Computed values

crystal; symmetry; system; functional; remark; result; lab value
Zr2Ir3Cd2; R-3m, no. 166; uniaxial strain ∥ [1-100]: +2.4%, transverse dimensions constant; PBEsol; -; "density of states within about 0.2 eV of the Fermi energy 0.507 states/eV per atom; strain energy 7.954 meV atom⁻¹; stress along the uniaxial loading direction (positive for tension) 5.547 GPa"; -
ScCo2BSi; Fmm2, no. 42; -; r²SCAN+rVV10; -; theoretical band-gap energy 0.0 eV; -
Ga3AlAs3N; Pmm2, no. 25; -; OFR2; -; cell volume per atom 19 Å³ per atom; -
CsRbSbF5; Amm2, no. 38; +1.6% biaxial strain parallel to (100), zero out-of-plane strain; HSE06; -; theoretical direct band gap 6.141 eV; -
Y2HfGa5; I4mm, no. 107; -; optB88-vdW; doubtful: it includes the strain energy of another functional's geometry; formation energy from the elements -0.5 eV atom⁻¹; -
V2MoFe; Fm-3m, no. 225; -; HSE06; -; formation energy from the elements 0.1 eV atom⁻¹; -
PtAg3Zn4; P4/mmm, no. 123; -; SevenNet-l3i5 (machine-learned potential); -; "elastic stiffness c44 16.44 GPa; Poisson's ratio (Voigt–Reuss–Hill average) 0.461"; -
PCl3; P6_3, no. 173; -; r²SCAN+D3(BJ); doubtful; harmonic mean of the directional hole effective masses 2.985 m_e; -
BeCdSi2As4; I-4, no. 82; -0.75% strain applied along the [001] axis; WC; -; "strain energy 0.289 meV atom⁻¹; stress along the uniaxial loading direction (positive for tension) -0.567 GPa"; -
Fe3CoMn2; P4/mmm, no. 123; at 10 GPa; BEEF-vdW; doubtful; theoretical band-gap energy 0.0 eV; -
RuNiCuGa; F-43m, no. 216; -; optB88-vdW; -; "density of states within about 0.2 eV of the Fermi energy 1.070 states/eV per atom; mean magnitude of the group velocity on the Fermi surface 2.688 10⁵ m/s"; -
L10 VIr; -; -; PBEsol; -; cell volume per atom 13 Å³ per atom; volume = 14.00 Å³/atom (diffraction)